Calculated properties

Task: estimate the G₀W₀@r2SCAN result for ordered Dy2MgHf0.5Zr0.5O6 (space group P-1) (start: r²SCAN) (remark: 4f levels left out).
Answer: least direct gap by G0W0 from r2SCAN 7.25 eV and excess of the least direct gap over the band gap by G0W0 from r2SCAN 0.25 eV

Q: What does r2SCAN+rVV10 give for the (100) surface of Ag3Pb2Si3P6 (space group I-43m) (remark: may be polar)?
A: The surface energy is 1.03 J/m2.

Q: What does r2SCAN+U give for the (111) surface plane of manganese titanate (MnTiO3) (space group Pnma)?
A: The surface energy is 1.30 J/m2.

Task: estimate the G0W0 with spin-orbit coupling result for intermetallic Cs3InBi2 (space group Ibam).
Answer: calculated band gap 0.58 eV

Task: estimate the DFT (r2SCAN) result for SmNbO4 (space group C2/c) (remark: 4f levels left out).
Answer: calculated band gap 4.19 eV
In experiments on SmNbO4 (C2/c), the band gap is 4.95 eV (monoclinic fergusonite, powder, UV-vis diffuse reflectance).

Q: What does Boltzmann equation in r2SCAN+rVV10 give for Cd3Te2S (space group P3m1)?
A: The share of the lattice thermal conductivity that is tunnelling between modes at 300 K by the Boltzmann equation in r2SCAN is 2.95 %, the ratio of the best direction's lattice thermal conductivity to the worst's at 300 K by the Boltzmann equation in r2SCAN is 1.13, the lattice thermal conductivity in its worst direction at 300 K by the Boltzmann equation in r2SCAN is 2.89 W/(m K), the mean width of the phonons, as a share of their frequency, at 300 K by the Boltzmann equation in r2SCAN is 2.97 % and the mean lattice thermal conductivity at 300 K by the Boltzmann equation in r2SCAN is 3.13 W/(m K).

Task: estimate the DFT (r2SCAN) result for the (100) surface plane of Sc4C3 (scandium carbide) (space group I-43d).
Answer: surface energy 1.89 J/m2

Task: estimate the DFT (r2SCAN) result for Mg3MoO6 (magnesium molybdenum oxide) (space group R3).
Answer: volume 10.5 Å³/atom

Task: estimate the r2SCAN, with HSE06's ε∞ result for NaRuO3 (sodium ruthenium oxide) (space group Pnma).
Answer: static permittivity 152.1

Task: estimate the r2SCAN+rVV10 result for a (11-20)-oriented RbAu3SnSi2Te6 surface (space group P3).
Answer: surface energy 0.30 J/m2

Task: estimate the DFT (r2SCAN) result for ScIr3B (space group Pm-3m).
Answer: density 15.05 g/cm³, energy above competing phases 92 meV/atom, cohesive energy 7.02 eV/atom and states at Fermi level 0.42 per eV per atom

Task: estimate the DFT (r2SCAN) result for IrOs2Te6 (iridium osmium telluride) (space group Pnma).
Answer: bulk modulus 112 GPa

Q: What does DFT (r2SCAN) give for GaN (space group R3m)?
A: The density is 6.11 g/cm³, the energy above competing phases is -643 meV/atom and the cohesive energy is 4.47 eV/atom.
Measurements on GaN (P63mc) find a density of 6.095 g/cm³ and a cohesive energy of 4.47 eV per atom (four-coordinate structure).

Task: estimate the DFT (r2SCAN) result for NdLuSc2O6 (space group Pmc21) (remark: 4f levels left out).
Answer: calculated least direct gap 5.06 eV

Q: What does r2SCAN, from the optical spectrum give for Ca3NdTbTe3Se2 (space group R3m) (wavelength: 633, thickness: 10)?
A: The plasma energy of the free electrons is 2.55 eV.

Task: estimate the DFT (r2SCAN) result for Ti4VC5 (titanium vanadium carbide) (space group C2/m).
Answer: bulk modulus 275 GPa